First-principles data

zinc blende Si0.5Ge0.5, (1 1 0) facet, hydrogen-terminated film, 3.9 Å thick | PET-MAD-S 1.6 (machine-learned potential) | surface energy relative to the bulk and H2 molecules: 0.310 J/m²
TaNbCN [P3m1] | PBEsol | density: 11.66 g/cm³ | mean distance to the nearest neighbour: 2.196 Å | mean distance from N to its 6 nearest neighbours: 2.224 Å | mean distance from C to its 6 nearest neighbours: 2.190 Å
RbKCu2O4 [Amm2], (010) surface, 4.7 Å film | PW91 (remark: doubtful: it includes the strain energy of another functional's geometry) | surface energy: 0.3 J/m²
SnPtS4 [P-3m1] | r2SCAN+rVV10 | theoretical widest gap near the Fermi level: 1.094 eV | theoretical gap between filled and empty levels: 1.094 eV
cubic ZrOS | LDA | lattice constant a: 5.637 Å | density: 5.164 g/cm³ | mean distance to the nearest neighbour: 2.228 Å | shortest distance between two atoms: 2.058 Å [measured: a = 5.696 Å, density = 4.87 g/cm³ (cubic)]
ordered Sn0.5Si0.25Ge0.25SSe [C2] | GLLB-SC | hole mass (harmonic mean over directions): 0.774 m_e
ordered ZnSe0.25Te0.75 [R3m], I_Te (site 3 of 3), substituted fraction x = 1/12 | LAK | theoretical widest gap near the Fermi level: 1.373 eV | theoretical gap between filled and empty levels: 0.000 eV
FeB-type YPt | PW91 | volume: 22 Å³ per atom
Ge4SnSiN8 [P1], neutral N vacancy (site 2 of 8), 28-atom cell, from the pure elements | PBE | defect formation energy: 2.0 eV
TaSSe [P3m1], neutral Ta vacancy (site 4 of 4), 36-atom cell | vdW-DF | density of states within about 0.4 eV of the Fermi level: 0.567 states/eV per atom
GeSiN2O [Cm], neutral v_Si, (100) biaxial strain ε = -2.25% (indexed on the ordered crystal's axes), 30 atoms per cell | LAK | net spin moment of the cell: 4 μB | largest spin moment on one atom: 0.760 μB
β-Si3N4 | r2SCAN (remark: doubtful: it includes the strain energy of another functional's geometry) | energy of formation: -1.3 eV per atom [measured: formation enthalpy = -828 kJ/mol (powder, 298.15 K, fluorine combustion calorimetry)]
AlN [F-43m], (1 1 0) facet, film 4.7 angstroms in thickness | WC | ionization potential: 5.2 eV [measured: AlN (P63mc): ionisation energy = 9.5 eV (air-exposed epitaxial film, unchanged after sputter and anneal, synchrotron ARUPS)]
Hf3WSi8 [Amm2], Ta_Hf (site 2 of 2), substituted fraction x = 1/12 | r2SCAN (remark: doubtful: the cells may differ in a second way, such as a distortion that only some of them made, so their differences needn't come from the stated change) | lattice constant a: 7.193 Å | lattice constant b: 3.627 Å | lattice constant c: 14.29 Å | mean distance from the doped site to its 10 nearest neighbours: 2.721 Å | change in volume per atom: -0.650 %
MoReSe4 [C2/m], atomically thin sheet, layer count 1 | PBE+D3(BJ) | density of states within about 0.2 eV of the Fermi level: 0.415 states/eV per atom
orthorhombic NiGe [Pnma], (1 0 0) facet, film 8.0 angstroms in thickness | PBE | density of states within about 0.2 eV of the Fermi level: 0.541 states/eV per atom
Cs2SnCl6 [I4/mmm] | r2SCAN+rVV10 (remark: doubtful) | hole mass (harmonic mean over directions): 1.758 m_e
ordered Ta0.5Nb0.5C [C2] | PBE | density of states within about 0.4 eV of the Fermi level: 0.586 states/eV per atom
SiGe3 [P3m1] | r2SCAN | energy of formation: 0.0 eV per atom
SrCuP [P6_3/mmc], Si_P, substituted fraction x = 1/8 | LDA | density of states within about 0.4 eV of the Fermi level: 0.182 states/eV per atom
ordered In0.2Ga0.6Al0.2N [Cm], neutral v_Ga (site 3 of 3), cell size N_atoms = 30 | HSE06@PBE | theoretical widest gap near the Fermi level: 0.662 eV | theoretical gap between filled and empty levels: 0.560 eV | net spin moment of the cell: 3 μB | largest spin moment on one atom: 0.244 μB
Al2Cu [P-3m1], (11-20) facet, film 7.1 angstroms in thickness | PBEsol (remark: doubtful) | density of states within about 0.2 eV of the Fermi level: 0.494 states/eV per atom
ordered In0.75Ga0.25P [Pm] | SCAN | volume: 24 Å³ per atom
Sc2Al, (11-20)-oriented slab, roughly 7 Å in thickness, outermost Sc sites occupied by Mg | PBE | density of states within about 0.2 eV of the Fermi level: 1.147 states/eV per atom